Computed values

1. ScPtPd₂ in P4/mmm, at 10 GPa: PET-OMat-S (machine-learned potential) V/N 15.2 A^3/atom
2. MgCdZn₃O₅ in R3m: PET-OMat-S+D3(BJ) (machine-learned potential) V/N 12.9 A^3/atom
3. Zr₂Si₃ in Fdd2: PBEsol V/N 16.2 A^3/atom
4. ZrAu₃ in P6₃/mmc: r2SCAN-L V/N 18.9 A^3/atom
5. Ca₂AgPt₃ in R3̄m: AM05 V/N 18.8 A^3/atom
6. TiSTe in P6̄m2: rVV10 V/N 23.4 A^3/atom
7. BaAg₂S₂ in I4₁/amd: PBEsol V/N 25.6 A^3/atom; vs lab value: BaAg2S2 (P-3m1): volume 23.97 Å³/atom (diffraction)
8. GeBi₂Se₄ in R3m: rVV10 V/N 29.1 A^3/atom
9. MoSi₂C₃ in Imm2: SCAN+rVV10 V/N 11.1 A^3/atom
10. Fe₂Pd₃Au in P4/mmm: LDA V/N 13.7 A^3/atom
11. MgCd₂SnO₄ in R3m: PBEsol V/N 15.6 A^3/atom
12. Ta₄NbMo in Amm2: r²SCAN V/N 17.6 A^3/atom
13. BaSbO₃ in R3̄: PBEsol V/N 15.1 A^3/atom
14. RhAu in Fddd: WC V/N 15.5 A^3/atom
15. α-PbO2-type germanium oxide: r2SCAN+D3(BJ)-ATM V/N 9.1 A^3/atom; vs lab value: GeO2 (P42/mnm): volume 9.20 Å³/atom (diffraction)
16. V₄CP₂N in P3̄m1: PET-OMat-S (machine-learned potential) V/N 11.1 A^3/atom
17. Be₂Zn₃S₂Te₃ in R3m: PBEsol V/N 22.2 A^3/atom
18. In2TeS in Pmn21: PBEsol V/N 27.4 A^3/atom
19. NaLaAuBi in F-43m: PET-OMat-S (machine-learned potential) V/N 28.2 A^3/atom
20. CsKRbBiF₆ in R3: rMS-RPBEl V/N 24.2 A^3/atom
21. Cu2ScAlSe4 in I-42m: HSE06 V/N 23.2 A^3/atom
22. Mg₅ZnO₆ in P3̄m1, +2.25% biaxial strain in the (0001) plane: PET-OMat-S (machine-learned potential) V/N 10.1 A^3/atom
23. HgHfF₆ in Fm3̄m: r²SCAN V/N 19.7 A^3/atom
24. Ba₄In₃Ga₃Si₂ in Imm2: WC V/N 29.8 A^3/atom
25. TiTa₃Si₂ in Fmm2: PBEsol V/N 15.6 A^3/atom
26. dihafnium sulfide (Hf₂S) in P6₃/mmc, -2.4% biaxial strain in the (10-10) plane: mBEEF V/N 18.4 A^3/atom
27. VRu₂ in Immm, -1.6% biaxial strain in the (100) plane: PBEsol V/N 13.1 A^3/atom
28. LaYLuF₃Br₆ in Cm: rev-vdW-DF2 V/N 29.3 A^3/atom
29. tricalcium dibismuthide (Ca₃Bi₂) in P3̄m1: PBEsol+U V/N 33.9 A^3/atom
30. V₂MoRu in P4/mmm: LDA V/N 13.2 A^3/atom
31. NbPt₂S₆ in C2/m: rVV10 V/N 20.6 A^3/atom
32. MoAu₂Ag in P4/mmm: PBEsol V/N 16.3 A^3/atom